DFT results

crystal  space group  case  experimental value  theory  calculated band gap Eg [eV]
SnGe2  P-3m1  +0.5% biaxial strain in the (0001) plane  -  rVV10  0.00
tetragonal AgGaTe₂  I4̄2d  +1.5% biaxial strain in the (110) plane  unstrained AgGaTe2 (I-42d): band gap 1.32 eV  HSE06  1.14
stannite-type Cu₂HgSiTe₄  -  -  -  HSE06  0.83
monoclinic Sc₄HfTiIr₆  C2/m  +0.5% biaxial strain in the (100) plane  -  HSEsol  0.00
orthorhombic Li₂O  Pnma  +1.6% uniaxial strain along [100], other dimensions held  unstrained Li2O (Fm-3m): band gap 8.0 eV  LC-ωPBE  13.11
rhombohedral Zr₂WMo₃  R3̄m  -  -  rev-vdW-DF2  0.00
V2MoO8  Cmm2  -2% biaxial strain in the (001) plane  -  HSE12  2.94
cubic MgHfIrGa  F4̄3m  -  -  DD-RSH-CAM  1.28
monoclinic CsVOBr₂Cl₂  C2  -  -  HSE06  2.34
monoclinic CuPb₂As₃  Cc  +1.5% biaxial strain in the (010) plane  -  HISS+SOC  0.00
tetragonal Mg₂NF  I4₁/amd  at 20 GPa  -  DSH  5.42
MoRuRhPt  Pmmm  -  -  r²SCAN+SOC  0.00
rhombohedral SrThBr₆  R3̄  -1% biaxial strain in the (0001) plane  -  B1WC  5.42
monoclinic Sc₂InAlN₄  Pm  -  -  HSE06  2.90
Zn5Se2Te3  R3m  -  -  HSE06  1.55
orthorhombic GaAlAsSb  Pmm2  -  -  HSE06  0.83
trigonal Cd₂SiO₄  P3̄m1  -  -  LDA  1.38
monoclinic Zn₃Sb₆SeS₂  Cm  -  -  B3LYP  1.27
rock-salt BaO  -  +1.6% uniaxial strain along [001]  unstrained BaO (Fm-3m): band gap 3.95 eV  HLE17  3.19
1T-VSe₂  P3̄m1  +1.6% biaxial strain in the (0001) plane  -  HSE06+D3(BJ)  0.00
tetragonal GaAl₂BN₄  I4̄  at 4 GPa  -  M05  5.19
TaNbTiSi6  P2  -  -  r²SCAN+SOC  0.00
Rb2TeBr5Cl  I4  -  -  r²SCAN  2.26
Cd2Mg3ZnTe6  P1  -  -  r²SCAN  2.08
tetragonal BeS  P4₂/mnm  +0.5% uniaxial strain along [001]  unstrained BeS (F-43m): band gap 5.5 eV  r²SCAN  3.76
cubic Ba₂IrNiO₆  Fm3̄m  -  -  HSE06  1.72
orthorhombic Sr₂CuO₃  Immm  -1% biaxial strain in the (010) plane  unstrained Sr2CuO3 (Immm): optical gap 1.5 eV (roughly, the absorption edge, at an unstated temperature)  HSE06  0.00
tetragonal YNbS₄  I4₁/a  -  -  PBEsol+DMFT  1.08
cubic Sr₂AlVO₆  Fm3̄m  -  -  PBEsol  1.24
YPd3P  I4mm  -  -  LDA  0.00
CdGaAlSeS2Te  P1  -  -  AM05  1.60
trigonal ZnGa₂SiO₆  P3̄m1  -  -  HISS  3.55